DFT results

## Zn3Ge2Te5 in Cm
r²SCAN with independent particles and HSE06's gap, where absorption reaches 1 per μm results
remark: by direct transitions alone, 0.02 eV above the indirect gap
photon energy at which the absorption coefficient reaches 1 μm⁻¹: 1.32 eV

## CdZnSe2 in I-42d
HSE06 results
mean atomic volume: 25.9 Å^3/atom

## V2O5 in No. 14
r²SCANh results
calculated minimum direct energy gap: 2.96 eV
mass per unit volume: 3.22 g/cm3
E_compound − E_competing phases: 8 meV atom⁻¹
measured: V2O5 (Pmmn): smallest direct gap 2.3 eV (powder, diffuse reflectance), density 3.4 g/cm³ (given as relative density)

## MgB4 in Pnma
HSE06 results
formation enthalpy: -0.15 eV per atom
measured: formation enthalpy -105.02 kJ/mol (powder, 298.15 K, equilibrium pressure)

## LiBO2 in No. 12, gap: HSE06, wavelength: 589, thickness: 500
r²SCAN results
calculated Kane energy E_P of the lowest direct interband transition: 0.00 eV

## PrIr2Si2 in I4/mmm, (104) surface
r²SCAN results
surface energy per unit area: 1.74 J m-2

## Li2SiSb in P4/mmm
r²SCAN results
total magnetic moment per atom: 0.00 μB per atom

## GeSiSb in No. 166
r²SCAN+D4 results
formation enthalpy: 0.09 eV per atom

## KNaCuAsSe4 in No. 82
r²SCAN+rVV10 results
formation enthalpy: -0.66 eV per atom

## Cd3In4Al in I4/mmm
r²SCAN+rVV10 results
total magnetic moment per atom: 0.00 μB per atom

## Mg2CdCl6 in P42/mnm, temperature: 300
PET-OMAD, anharmonic (SCPH), static frequency at 300 K, on a structure that the potential relaxed and DFT didn't results
static frequency of the lowest-lying zone-centre optic mode at 300 K by SCPH with a machine-learning interatomic potential: 23 1/cm

## Y4CdMo3O16 in No. 13
r²SCAN results
modulus of elasticity in shear: 43 GPa
Young's modulus of elasticity: 113 GPa